Calculated properties

DFT-LDA gives NiAs-type ScTe (+3% uniaxial strain along [11-20]) a mean atomic volume of 24.3 A^3/atom.
PET-OMAD-S (machine-learned potential) predicts that Hf2MoSiC4 in P3m1 has a mean atomic volume of 13.6 A^3/atom.
PET-OMAD-S (machine-learned potential) predicts that BaNiS3 in P63/mmc has a mean atomic volume of 20.3 A^3/atom.
r²SCAN+D3(BJ) gives ordered AlSe0.5S0.5 in R3m a mean atomic volume of 23.2 A^3/atom.
r2SCAN meta-GGA gives Sr2ZnCdO2S2 in Cm a mean atomic volume of 20.8 A^3/atom.
DFT (PBEsol) predicts that CaScLi2Ga2 in P-3m1 (+3% biaxial strain in the (0001) plane) has a mean atomic volume of 21.0 A^3/atom.
DFT (PBEsol) gives hexagonal Na3Sb a mean atomic volume of 28.8 A^3/atom. Measurements on it find a volume of 29.48 Å³/atom (diffraction).
DFT (PBEsol) predicts that PtAg2Cu3 in P-6m2 has a mean atomic volume of 13.9 A^3/atom.
DFT (PBEsol) gives delafossite InCuO2 a mean atomic volume of 13.5 A^3/atom. In the lab, it shows a volume of 13.60 Å³/atom (diffraction).
DFT (PBEsol) predicts that FeAlGe in P4/nmm has a mean atomic volume of 14.0 A^3/atom.
r2SCAN meta-GGA predicts that Hf3Mo2WN6 in R32 has a mean atomic volume of 12.6 A^3/atom.
r2SCAN meta-GGA gives LaScAl2 in P4/mmm a mean atomic volume of 23.3 A^3/atom.
mBEEF gives Ti2Rh in I4/mmm (-1% uniaxial strain along [001]) a mean atomic volume of 15.0 A^3/atom.
PET-OMAD-S (machine-learned potential) predicts that ordered Si0.5Ge0.25Sn0.25 in Cm (-1% uniaxial strain along [010]) has a mean atomic volume of 24.7 A^3/atom.
r2SCAN meta-GGA gives Sn5GeSi3C in Cm a mean atomic volume of 24.9 A^3/atom.
r2SCAN meta-GGA gives RhInO4 in P21/c a mean atomic volume of 11.6 A^3/atom.